Simulation summary

Within r²SCAN, K$_2$PdHg$_2$Cl$_8$ (C2/m, No. 12) is found to have an E$_{form}$ of -1.2 eV/atom.
CsKTi$_2$O$_{12}$I$_2$ (C2, No. 5) was studied in PBEsol, where its cell volume per atom equals 17 Å³/atom.
Within MACE-MPA-0 (machine-learned potential), Mn$_5$Ga$_2$Ge (I$\bar{4}$m2, No. 119) ((001) plane strained biaxially by -2%) (remark: not the ground state) is found to have an E(ε) − E(0) of 3.707 meV/atom and an average in-plane stress (tensile positive) of -2.364 GPa.
vacancy-ordered double perovskite cesium hexabromohafnate was studied in r2SCAN+SOC, where its cell volume per atom equals 37 Å³/atom.
Hg2Mg2S3Te (Cm) was studied in SevenNet-l3i5 (machine-learned potential) (remark: without LO-TO splitting), where its top zone-centre optical mode equals 318 cm-1.
Within r²SCAN, K$_2$LiGaF$_6$ (Fm$\bar{3}$m, No. 225) (7.5 GPa) is found to have an average electron effective mass of 0.74 m_0.
Co$_6$Ni$_2$AgAl$_6$ (Fmmm, No. 69) was studied in PBEsol, where its E$_{form}$ equals -0.3 eV/atom.
Fe6InGaB (P-6) (no spin) was studied in RPA@PBEsol (remark: doubtful: it includes the strain energy of another functional's geometry), where its energy relative to the ferromagnetically initialized state equals 472.4 meV per Fe atom.
Within r²SCAN, BeCdHgSe$_3$ (P3m1, No. 156) is found to have a harmonic mean of the directional hole effective masses of 0.218 m_0.
Within r²SCAN, NaLiRaSnSe$_4$ (I$\bar{4}$, No. 82) ((001) plane strained biaxially by -1.6%) is found to have a lowest photon energy hν with α ≥ 10 μm⁻¹ of 2.984 eV, a reflectance (589 nm) of 19.03 %, a refractive index at 589 nm of 2.548, an extinction coefficient κ (λ = 589 nm) of 0.000, a refractive index at 193 nm of 1.966 and an extinction coefficient κ (λ = 193 nm) of 1.696.
Within HSE06+D3(BJ), Mo2Se3Te (P-6m2) is found to have a computed energy gap of 0.9 eV. As measured, Mo2Se3Te (alloy, P63/mmc) has an optical gap of 1.42 eV (1 layer, photoluminescence peak).
VPtSe3Te (Cm) was studied in r2SCAN+D3(BJ), where its lattice parameter a equals 13.15 angstrom, its cell length b equals 3.675 angstrom, its cell parameter along the c axis equals 6.048 angstrom, its D$_{calc}$ equals 7.627 g/cm³, its mean nearest-neighbour (NN) spacing equals 2.486 angstrom and its β angle of the conventional unit cell equals 114.5 °.
Within LDA, ZrVS2Se2 (P-3m1) is found to have a net magnetic moment μ of 0.2 μ_B/atom.
Within r2SCAN+rVV10, PdS$_2$O$_5$ (C2/c, No. 15) ((010) plane strained biaxially by -1.2%) is found to have a cell volume per atom of 14 Å³/atom.
Within LAK, Sc$_5$Sb$_4$Se (I4/m, No. 87) is found to have an average DOS within approximately ±0.2 eV of the Fermi level of 0.253 states/eV per atom.
Within r²SCAN, alpha-MnMoO4-type CrVO4 (C2/m) (at 1.5 GPa) is found to have a cell volume per atom of 12 Å³/atom. When CrVO4 (C2/m) at ambient pressure is measured, the volume is 11.66 Å³/atom (293 K, diffraction).
Within HLE17, Mn$_3$B$_4$ (Immm, No. 71) is found to have a net magnetic moment μ of 1.0 μ_B/atom.
MgPb$_3$S$_4$ (R$\bar{3}$m, No. 166) was studied in r²SCAN, where its shear modulus (VRH average) equals 31.31 GPa, its Hill Young's modulus E$_H$ equals 80.48 GPa, its single-crystal elastic constant C11 equals 94.48 GPa, its single-crystal elastic constant C12 equals 42.48 GPa and its single-crystal elastic constant C13 equals 46.54 GPa.
Cs$_2$TeO$_2$F$_4$ (I4/mmm, No. 139) was studied in HSE06 (remark: doubtful: the cell's symmetry or starting geometry may have kept it from a lower structure), where its bulk modulus equals 15 GPa.
Within PBEsol+DMFT, LiFe$_3$C (Pm$\bar{3}$m, No. 221) is found to have a highest long-lived on-site d-electron moment in the paramagnetic (PM) phase of 1.220 μB, a largest instantaneous d-shell magnetic moment of 2.064 μB and a mass enhancement factor of 3.231.
Within PBEsol+D3, In$_3$Ga$_2$AlP$_6$ (Pm, No. 6) (applied [010]–[100] shear of +6.75%) (remark: doubtful) is found to have an average electron effective mass of 0.19 m_0.
Ca$_2$Ir$_4$ZnSi$_3$ (P$\bar{4}$m2, No. 115) was studied in SevenNet-l3i5 (machine-learned potential), where its shear modulus (VRH average) equals 38.77 GPa, its Hill Young's modulus E$_H$ equals 107.3 GPa, its single-crystal elastic constant C11 equals 205.2 GPa, its single-crystal elastic constant C12 equals 124.2 GPa, its single-crystal elastic constant C13 equals 130.8 GPa and its single-crystal elastic constant C33 equals 206.3 GPa.
Within rVV10, ordered NbSe$_{0.75}$S$_{1.25}$ (P3m1, No. 156) is found to have a bulk modulus of 44 GPa.
TaNbW$_2$Co$_8$ (P3m1, No. 156) (-4.5% strain applied along the [1$\bar{1}$00] axis) was studied in HSE06, where its computed energy gap equals 0.0 eV.
Within LDA, WCo$_2$Zn (P4/mmm, No. 123) is found to have a cell volume per atom of 12 Å³/atom.
La$_4$Sc$_4$Ge$_4$CN (Cmmm, No. 65) (+1.6% strain applied along the [100] axis) was studied in r²SCAN, where its lattice parameter a equals 6.394 angstrom, its cell length b equals 15.95 angstrom, its cell parameter along the c axis equals 6.280 angstrom, its D$_{calc}$ equals 5.454 g/cm³, its mean nearest-neighbour (NN) spacing equals 2.566 angstrom and its shortest Sc–neighbor distance in the first coordination shell equals 2.228 angstrom.
Sn5SSe3Te (R3m) (at 2 GPa) was studied in PBEsol, where its cell volume per atom equals 26 Å³/atom.
Within PBEsol, Ta$_2$Ag$_2$C (R$\bar{3}$m, No. 166) is found to have a min. optical phonon freq. at Γ (imag. as negative) of 67.32 cm-1.
Pd$_9$InPb$_2$ (P$\bar{3}$m1, No. 164) was studied in r²SCAN, where its E$_{form}$ equals -0.4 eV/atom.
Within r²SCAN, kesterite CZGeS (I$\bar{4}$, No. 82) (-1% strain applied along the [110] axis) is found to have a computed energy gap of 1.1 eV. Measurements on unstrained Cu2ZnGeS4 (kesterite, I-4) find a band gap of 1.85 eV (direct).
Within r²SCAN, CuCrTe$_2$ (Cm, No. 8) (remark: not the ground state) is found to have an E$_{form}$ of -0.3 eV/atom.
Ta$_2$TiSiC$_4$ (P3m1, No. 156) was studied in vdW-DF-C09, where its average DOS within approximately ±0.2 eV of the Fermi level equals 0.474 states/eV per atom.